Task: estimate the r2SCAN result for Au<sub>2</sub>BaO<sub>2</sub> (No. 141).
Answer: volume per atom 19.2 Å³ per atom

Task: estimate the r2SCAN+rVV10 result for KGaBr4 (R3c).
Answer: volume per atom 33.1 Å³ per atom

Q: What does r2SCAN give for CdBe3Te4 (I-42m)?
A: The volume per atom is 25.4 Å³ per atom.

Q: What does r2SCAN give for Hg4Hf5N4 (R-3m)?
A: The volume per atom is 16.3 Å³ per atom.

Q: What does r2SCAN give for lanthanum oxyorthosilicate (No. 36)?
A: The volume per atom is 14.6 Å³ per atom.

Q: What does r2SCAN give for TlCu5S3 (Cmcm)?
A: The volume per atom is 18.1 Å³ per atom.

Task: estimate the r2SCAN result for C<sub>37</sub>W<sub>35</sub> (No. 187).
Answer: volume per atom 10.3 Å³ per atom

Task: estimate the r2SCAN+rVV10 result for RbScTe<sub>2</sub> (No. 166).
Answer: volume per atom 33.7 Å³ per atom

Task: estimate the r2SCAN+rVV10 result for AgCaFS (No. 54).
Answer: volume per atom 17.0 Å³ per atom

Q: What does r2SCAN+U give for SrLa15Ni8O32 (P1)?
A: The volume per atom is 13.6 Å³ per atom.

Task: estimate the r2SCAN result for sodium molybdate (No. 2).
Answer: volume per atom 17.1 Å³ per atom
Experimentally, Na2MoO4 (Fd-3m) has a volume of 13.50 Å³/atom (298 K, diffraction).

Task: estimate the r2SCAN result for HfNb<sub>3</sub>S<sub>6</sub> (No. 182).
Answer: volume per atom 18.8 Å³ per atom

Q: What does r2SCAN give for SbSc<sub>2</sub>Se (No. 166)?
A: The volume per atom is 22.8 Å³ per atom.

Q: What does r2SCAN give for nickel ditelluride (No. 205)?
A: The volume per atom is 22.6 Å³ per atom.
Measurements on NiTe2 (P-3m1) find a volume of 22.94 Å³/atom (diffraction).

Task: estimate the r2SCAN result for Ge<sub>2</sub>Se<sub>6</sub>Sn (No. 122).
Answer: volume per atom 29.8 Å³ per atom

Task: estimate the r2SCAN result for Nb5B2HSe (I4/mcm).
Answer: volume per atom 12.8 Å³ per atom

Task: estimate the r2SCAN result for Ca<sub>2</sub>I<sub>4</sub>LaP (No. 156).
Answer: volume per atom 38.5 Å³ per atom

Task: estimate the r2SCAN+rVV10 result for GaAl2As3 (I-4m2).
Answer: volume per atom 22.7 Å³ per atom

Task: estimate the HSE06 result for Ag<sub>6</sub>Al<sub>5</sub>BO<sub>24</sub>Si<sub>6</sub> (No. 1).
Answer: volume per atom 17.5 Å³ per atom

Task: estimate the r2SCAN result for C<sub>3</sub>Mo<sub>2</sub>W (No. 194).
Answer: volume per atom 10.6 Å³ per atom

Task: estimate the r2SCAN result for AgNbZn (No. 67).
Answer: volume per atom 16.5 Å³ per atom

Q: What does r2SCAN give for La<sub>2</sub>Os (No. 62) (no spin)?
A: The volume per atom is 30.7 Å³ per atom.

Q: What does r2SCAN give for C<sub>2</sub>NbTa (No. 187)?
A: The volume per atom is 11.2 Å³ per atom.

Task: estimate the r2SCAN result for PdGe2 (Cmce).
Answer: volume per atom 17.4 Å³ per atom